Q: What does HISS give for strontium copper gallium germanide (Sr2Cu2GaGe3) in Amm2?
A: The theoretical bandgap energy is 0.00 eV.

Task: estimate the HSE06 result for the Co-Pd compound CoPd2 in Cmcm.
Answer: theoretical bandgap energy 0.00 eV

Q: What does MS1 give for Pb4SiGe3 in R3m?
A: The theoretical bandgap energy is 0.00 eV.

Task: estimate the GW (G₀W₀@r²SCAN) result for MgGeS3 in Pnma.
Answer: theoretical bandgap energy 1.15 eV

Task: estimate the LDA result for VTaMnGe in F-43m.
Answer: theoretical bandgap energy 0.00 eV

Task: estimate the HSEsol result for the Y-Zn-Ga compound Y3Zn2Ga in P-3m1 (biaxially strained by +1.6% in the (0001) plane).
Answer: theoretical bandgap energy 0.00 eV

Task: estimate the HSE06 result for the Zr-Pt-Co compound ZrPt5Co2 in I4/mmm (antiferromagnetic order between adjacent (110) planes).
Answer: theoretical bandgap energy 0.00 eV

As measured, CuSbS2 (Pnma) has a band gap of 1.5 eV (direct, p-type).
Q: What does GLLB-SC give for CuSbS2 in Pnma (3 GPa)?
A: The theoretical bandgap energy is 1.92 eV.

Q: What does rMS-RPBEl give for CuGePS in R3m (+1.5% [0001]/[1-100] shear strain)?
A: The theoretical bandgap energy is 0.00 eV.

Q: What does r²SCANh give for barium strontium oxide (Ba2SrO3) in C2/m (C2 site ordering)?
A: The theoretical bandgap energy is 3.47 eV.

Q: What does vdW-DF2 give for VSn2TaTe7Se in Pm (8 GPa)?
A: The theoretical bandgap energy is 0.00 eV.

As measured, unstrained CoFe (phase not stated) has a band gap of 0 eV (metallic, no gap).
Task: estimate the rVV10 result for B2 CoFe in Pm-3m (+1.6% uniaxial strain along [001], other dimensions held).
Answer: theoretical bandgap energy 0.00 eV

As measured, unstrained WB (Cmcm) has a band gap of 0 eV (a metal, no gap).
Task: estimate the HISS+SOC result for beta-WB in Cmcm (uniaxial [010] strain of +1.6%).
Answer: theoretical bandgap energy 0.00 eV

Task: estimate the PBEsol result for barium calcium niobium oxide (BaCaNb2O6) in P4/mmm.
Answer: theoretical bandgap energy 0.00 eV

Task: estimate the HSE06 result for Pu4SeS3 in Pm-3m (biaxially strained by +0.8% in the (001) plane).
Answer: theoretical bandgap energy 0.00 eV

Task: estimate the PBEsol+DMFT result for Nb2TaVGe4Sb4 in I4mm.
Answer: theoretical bandgap energy 0.00 eV

Task: estimate the DD-r²SCANH result for scandium silver molybdenum oxide (ScAgMo2O8) in P-3m1.
Answer: theoretical bandgap energy 6.11 eV

Task: estimate the HSE06 result for In2Al4As5Bi in P3m1 (biaxially strained by -2.25% in the (0001) plane).
Answer: theoretical bandgap energy 0.43 eV

Task: estimate the PBEsol result for the Mo-Fe-Ni compound MoFe2Ni5 in I4/mmm (remark: doubtful).
Answer: theoretical bandgap energy 0.00 eV

Task: estimate the HSE06 result for IrAl8 in I4/mmm.
Answer: theoretical bandgap energy 0.00 eV

Task: estimate the HSE06 result for β-CuAlO2.
Answer: theoretical bandgap energy 1.91 eV

Q: What does PBEsol+DMFT give for barium lanthanum cobalt oxide (Ba2LaCoO6) in Fm-3m?
A: The theoretical bandgap energy is 0.47 eV.

Q: What does HSE06 give for Na2VS2F in C2/m (16 GPa) (remark: doubtful: it relaxed to a cell whose proportions differ from the given one's by over 8%)?
A: The theoretical bandgap energy is 1.27 eV.

Task: estimate the HSEsol result for lithium calcium silver chloride (LiCa2AgCl6) in R3.
Answer: theoretical bandgap energy 5.10 eV

Task: estimate the r2SCAN result for lanthanum copper oxide (La2Cu2O5) in Pbam (biaxially strained by +0.8% in the (100) plane).
Answer: theoretical bandgap energy 0.00 eV

Task: estimate the WC result for the Hf-Mn-Au-Rh compound HfMnAuRh in F-43m.
Answer: theoretical bandgap energy 0.00 eV

As measured, ZnTe (F-43m) has a band gap of 2.39 eV (2 K).
Task: estimate the PBE0@PBE result for ZnTe in P63mc (started as P63mc (form 2)).
Answer: theoretical bandgap energy 2.84 eV

Task: estimate the LDA result for Al8P5As3 in Amm2.
Answer: theoretical bandgap energy 1.28 eV

Task: estimate the AM05 result for ScAgSe2 in P-3m1 (+0.75% biaxial strain in the (10-10) plane).
Answer: theoretical bandgap energy 0.51 eV

Q: What does LDA give for cobalt hafnium silicide (Co2HfSi2) in I4/mmm (uniaxial [110] strain of +3%)?
A: The theoretical bandgap energy is 0.00 eV.

Task: estimate the B3PW91 result for barium strontium titanium sulfide (BaSrTiS4) in I4mm.
Answer: theoretical bandgap energy 0.99 eV

Q: What does r²SCAN+SOC give for rhodium lead arsenide (Rh2PbAs) in Pmc21?
A: The theoretical bandgap energy is 0.00 eV.